1. Co₃Fe₄Pt [P4/mmm, #123], on the lattice of Fe4Co3Ni: DFT (PBE) net spin moment 2.05 μB per atom
2. NiSiV [F4̄3m, #216]: DFT (PBE) net spin moment 0.31 μB per atom
3. FeNi₆Pt [P4/mmm, #123], +1.2% shear strain between [110] and [001]: DFT (PBEsol) net spin moment 0.86 μB per atom
4. CoCu₂Ni [R3̄m, #166]: DFT (PBEsol) net spin moment 0.43 μB per atom
5. YBaCuFeO5 [P4mm], -1% biaxial strain in the (001) plane: DFT (PBE) net spin moment 0.50 μB per atom
6. F₆LiMn₂ [P321, #150]: r2SCAN meta-GGA net spin moment 1.00 μB per atom
7. Mn2SSe [P3m1], on the lattice of Zn2SSe: DFT (PBEsol) net spin moment 2.30 μB per atom
8. L10 NiFe [P4/mmm]: r2SCAN meta-GGA net spin moment 1.73 μB per atom; vs experiment: Fe0.5Ni0.5 (alloy, Fm-3m): saturation moment per atom = 1.65 μB (magnetisation)
9. Co6PtNi [P4/mmm]: DFT (PBEsol) net spin moment 1.39 μB per atom
10. C14 Fe₂Sc [P6₃/mmc, #194], spins ferromagnetic: WC net spin moment 0.77 μB per atom; vs experiment: Fe2Sc (P63/mmc): net moment = 0.967 μB/atom (at 4.2 K, by magnetometry)
11. BaFeO3 [Pm-3m], spins alternating (001) planes: DFT (PBEsol) net spin moment 0.00 μB per atom; vs experiment: BaFeO3 (cubic perovskite, Pm-3m): saturation moment per atom = 0.7 μB (powder, in a saturating field, magnetisation)
12. HfMo₂O₈Zr [Pmmm, #47]: DFT (PBEsol) net spin moment 0.33 μB per atom
13. Lu₂MnS₄ thiospinel, +1.5% uniaxial strain along [110], other dimensions held: DFT (PBEsol) net spin moment 0.71 μB per atom
14. Hf₃N₅V₂ [Immm, #71]: DFT (PBEsol) (remark: doubtful) net spin moment 0.05 μB per atom
15. VHfZrNbO8 [I-4], at 3 GPa: r²SCAN+D3(BJ) net spin moment 0.17 μB per atom
16. NiAs-type CrSb [P63/mmc]: rSCAN net spin moment 1.50 μB per atom
17. Na2Mg2NiGa [Fmmm]: DFT (PBE) net spin moment 0.00 μB per atom
18. AlCaFeO₄ [Ccc2, #37]: r2SCAN meta-GGA net spin moment 0.00 μB per atom
19. PtReSe₄ [P3m1, #156], at 0.5 GPa: DFT (PBE) net spin moment 0.15 μB per atom
20. AsFeSY [P4/nmm, #129], spins alternating (100) planes: SCAN net spin moment 0.00 μB per atom
21. Cr₂NbP₄Zr [Pm, #6], at 6 GPa: DFT (PBEsol) net spin moment 0.53 μB per atom
22. cubic NiO₄Rh₂: r2SCAN meta-GGA (remark: not the ground state) net spin moment 0.00 μB per atom
23. FeNiSiV [I4̄m2, #119], at 12 GPa: DFT (PBE) net spin moment 0.00 μB per atom
24. Rb4CuMnF8 [I4/mcm]: PBE+U net spin moment 0.43 μB per atom